Computed values

- PbAlF5 (space group P4/nmm): r²SCAN+rVV10 theoretical energy band gap 4.5 eV
- CaHgZn (space group P-6m2): r2SCAN meta-GGA formation energy from the elements -0.4 eV/atom
- NdMn6Ge6 (space group P6/mmm): r2SCAN meta-GGA volumetric mass density 7.78 g cm⁻³, energy above the convex hull of competing phases 88 meV atom⁻¹, total density of states (TDOS) at EF 0.35 per eV per atom
- Mo4FeNiB4 (space group P4/mnc): r2SCAN meta-GGA theoretical energy band gap 0.0 eV
- BaNi2Ga2 (space group Cmcm): r2SCAN meta-GGA volumetric mass density 6.21 g cm⁻³, crystal binding energy relative to isolated atoms 3.77 eV/atom, total density of states (TDOS) at EF 0.64 per eV per atom
- NpF4 (space group I422): HSE06 hybrid DFT net magnetic moment μ 0.6 μB per atom
- GdAl2C2 (space group P-3m1): r2SCAN meta-GGA bulk elastic modulus 153 GPa
- AgPdF3 (space group Pnma): r2SCAN meta-GGA V/N 14 Å^3/atom
- LiAlSiS4 (space group I-4): r2SCAN meta-GGA theoretical energy band gap 3.9 eV
- Ag3AsS3 (space group R3c): GGA-PBE theoretical min. direct gap 1.56 eV [expt.: smallest direct gap = 2.17 eV (optical absorption)]
- Mg2CoH5 (space group I4mm): r2SCAN meta-GGA V/N 8 Å^3/atom
- Fe2Se3S (space group Pm): r2SCAN meta-GGA theoretical energy band gap 0.8 eV